Calculated properties

Formula; Space group; Method; Calculated band gap [eV]; experiment
cubic K2GeF6; Fm-3m; r2SCAN; 7.39; -
cubic MgO2; -; DD-PBE0; 8.38; MgO2 (Pa-3): optical gap = 4.41 eV (nanostructure, UV-Vis absorption)